Formula	Theory	Length of lattice vector a [Å]	Crystal density [g cm⁻³]	Nearest-neighbor distance averaged over all atoms [Å]	measured
Heusler LiAg2Sn	DFT-PBEsol	6.549	8.072	2.836	a = 6.592 Å (X-ray diffraction)